rhombohedral vanadium platinum sulfide VPt2S6 (R-3), FM state / HISS (remark: doubtful: the run may have ended in a false, metastable or unconverged electronic or spin state) / calculated band-gap energy 0.00 eV
monoclinic Ti-Ta-W compound TiTa2W8 (C2/m) / r²SCAN / volume per atom 16.2 A^3/atom
monoclinic Mg3Al2SiO8 (Cm), biaxial ε_∥ = -0.5%, (010) plane / GGA-PBEsol / E(ε) − E(0) 0.500 meV atom⁻¹ / ⟨σ_∥⟩ (tension positive) -1.351 GPa
In3Ga2P2As3 (Imm2), -3.6% biaxial strain in the (010) plane / GGA-PBEsol / E(ε) − E(0) 27.21 meV atom⁻¹ / ⟨σ_∥⟩ (tension positive) -4.895 GPa
orthorhombic V-Al compound V3Al (Cmcm) / HSEsol / calculated band-gap energy 0.00 eV [experiment: V3Al (A15, Pm-3n): band gap 0 eV (a metal, no gap)]
orthorhombic potassium silver hydride K3AgH4 (Imm2) / HSE / CBM effective mass 0.70 m₀
rhombohedral silver copper chloride Ag4CuCl5 (R3m), biaxial ε_∥ = +0.8%, (0001) plane / GGA-PBEsol / volume per atom 23.6 A^3/atom
trigonal potassium nickel rhodium chloride KNiRhCl6 (P-31c) / GGA-PBEsol / max. atomic spin moment m_s 1.413 Bohr magnetons / E − E(P312 ordering) -0.103 meV atom⁻¹
trigonal Ni-In-Sn compound Ni2InSn2 (P3m1) / PET-OMat-S (machine-learned potential) / ΔH_f -0.10 eV/atom
tetragonal rubidium gallium hafnium oxide RbGaHf2O6 (P4/mmm), biaxial ε_∥ = +4.5%, (110) plane / GGA-PBEsol / CBM effective mass 0.44 m₀
hexagonal titanium cobalt germanide TiCo6Ge6 (P6/mmm) / GGA-PBEsol / density of states within about 0.4 eV of the Fermi energy 0.790 states/eV per atom
hcp Ni (P63/mmc), +0.75% shear strain between [0001] and [1-100] / rev-vdW-DF2 / density of states within about 0.2 eV of the Fermi energy 2.051 states/eV per atom / mean Fermi speed 2.069 10⁵ m/s / spin polarization near E_F -83.29 % / max. atomic spin moment m_s 0.618 Bohr magnetons / E(ε) − E(0) 0.114 meV atom⁻¹ / τ 0.439 GPa [experiment: unstrained Ni (Fm-3m): ordered moment 0.62 μB (for Ni, neutron scattering)]